{"formula": "PdSe", "sg": "P42/mbc", "xc": "OFR2", "lattice parameter along the a axis [Å]": 11.611, "lattice constant c [Å]": 7.018, "measured": "a = 11.565, c = 6.998 Å (153 K, diffraction)"}
{"formula": "YNiC2", "sg": "Amm2", "xc": "LDA", "lattice parameter along the a axis [Å]": 3.528, "unit-cell parameter b [Å]": 4.446, "lattice constant c [Å]": 5.874, "measured": "a = 3.573, b = 4.508, c = 6.035 Å (orthorhombic CeNiC2-type, Amm2 setting, powder XRD, on the paper's own axes)"}